Computed values

crystal, space group, case, method, mean atomic volume [Å3/atom], experiment
orthorhombic boron nitride, No. 42, at 4 gigapascals, r²SCAN+rVV10, 8, BN (F-43m) at ambient pressure: volume = 5.91 Å³/atom (diffraction)
In6PAs5, Pm, -, MACE-MPA-0 (machine-learned potential), 29, -
monoclinic trinickel tetraselenide, -, -, BLYP, 19, volume = 16.79 Å³/atom (diffraction)
cubic Sr2CaMoO6, No. 225, at 3 gigapascals, PBEsol, 14, Sr2CaMoO6 (P21/c) at ambient pressure: volume = 13.79 Å³/atom (diffraction)
rhombohedral TiCoNiSi3, No. 160, -, PBE, 14, -
trigonal In2AsSb, No. 156, at 3 gigapascals, optB88-vdW, 31, -
orthorhombic Hg2Zn2SeSTe2, No. 25, -, LDA, 27, -
trigonal CdMnSSe, No. 156, ferromagnetic, PBE, 26, -